Computed values

At the r²SCAN level, wurtzite gallium antimonide shows a mean atomic volume of 29 Å³ per atom.

According to GGA-PBE, RuIn$_{3}$ in No. 136 has a mean atomic volume of 23 Å³ per atom.

According to PET-MAD-S 1.6 (machine-learned potential), WSiC$_{2}$ in No. 160 has a mean atomic volume of 11 Å³ per atom.

At the PET-OMAD-S+D3(BJ) (machine-learned potential) level, ordered GaTe$_{0.5}$Se$_{0.25}$S$_{0.25}$ in No. 156 shows a mean atomic volume of 25 Å³ per atom.

Measurements on MgIn (P4/mmm) find a volume of 23.03 Å³/atom (diffraction). According to r²SCAN, MgIn in No. 38 has a mean atomic volume of 24 Å³ per atom.

According to EAM (force field), B2 AlCo has a mean atomic volume of 13 Å³ per atom.

According to PET-OMat-S (machine-learned potential), AgBiS in Pnma has a mean atomic volume of 29 Å³ per atom.

At the rev-vdW-DF2 level, ordered ZnSe$_{0.5}$S$_{0.5}$ in No. 115 shows a mean atomic volume of 22 Å³ per atom.

In experiments on WO3 (P21/c), the volume is 13.22 Å³/atom (diffraction). According to GGA-PBEsol, WO$_{3}$ (tungsten trioxide) in No. 166 has a mean atomic volume of 14 Å³ per atom.

At the PET-OMAD-S (machine-learned potential) level, ordered Hf$_{0.5}$Ti$_{0.5}$O$_{2}$ in No. 119 shows a mean atomic volume of 13 Å³ per atom.

At the r²SCAN level, ordered Hf$_{0.25}$Zr$_{0.75}$N in No. 221 shows a mean atomic volume of 12 Å³ per atom.

In experiments on IrTe2 (C2), the volume is 23.77 Å³/atom (100 K, diffraction). According to PET-OMat-S (machine-learned potential), IrTe$_{2}$ (iridium ditelluride) in No. 12 has a mean atomic volume of 25 Å³ per atom.